Formula; Symmetry; System; Method; Theoretical electronic band gap [eV]; experiment
InGa3N4; R3m; +1.5% shear strain between [1-100] and [11-20]; GW (G0W0 from r2SCAN); 1.61; InGa3N4 (alloy, P63mc): band gap 2.55 eV (film, 105 nm, 295 K, optical transmission)